DFT results

| Compound | Symmetry | Case | experiment | Method | Result |
|---|---|---|---|---|---|
| HfSnO4 | P2/c | - | - | an optimally tuned hybrid (PBE-based, with a spin-orbit correction) | min. direct gap minus E_g (optimally tuned hybrid DFT) 0.04 eV |
| L21 Co2GaNb | - | - | saturation moment per atom = 0.347 μB (at 4.2 or 5 K) | r2SCAN+rVV10 | magnetization M 0.50 μB/atom |
| FePt5P | P4/mmm | - | - | r2SCAN meta-GGA | magnetization M 0.00 μB/atom |
| Cs2AgMoCl6 | Fm-3m | - | - | r2SCAN+U+rVV10 | formation energy -1.65 eV atom⁻¹ |
| Ca2O4Ti | Pnma | (010) slab | - | r2SCAN meta-GGA | surface formation energy 0.91 J/m^2 |
| C2CoNp | P4/nmm | - | - | r2SCAN meta-GGA | ρ 11.66 g/cm³; energy of cohesion 6.22 eV atom⁻¹; total density of states (TDOS) at E_F 0.567 per eV per atom |
| Al2BaO7Sb2 | R32 | - | - | r2SCAN meta-GGA | ρ 4.39 g/cm³; formation energy with respect to competing phases 1 meV per atom; energy of cohesion 5.40 eV atom⁻¹ |
| F4MnNa | P2_1/c | - | - | HSE06 hybrid DFT | formation energy -2.85 eV atom⁻¹ |
| Be(HCO3)(OH) | P2_1 | - | - | HSE06 hybrid DFT | formation energy -1.62 eV atom⁻¹ |
| KLaO4Tc | P4/nmm | - | - | r2SCAN meta-GGA | formation energy -2.46 eV atom⁻¹ |
| RuOF2 | C2/c | - | - | r2SCAN meta-GGA | largest altermagnetic band splitting 0.21 eV; mean altermagnetic band splitting 0.040 eV; stabilization energy of the best altermagnetic state over the best non-altermagnetic state 0.6 meV per magnetic atom |
| lead bromide | R-3m | - | PbBr2 (Pnma): volume = 30.32 Å³/atom (diffraction) | vdW-DF-cx | cell volume per atom 35.4 Å3/atom |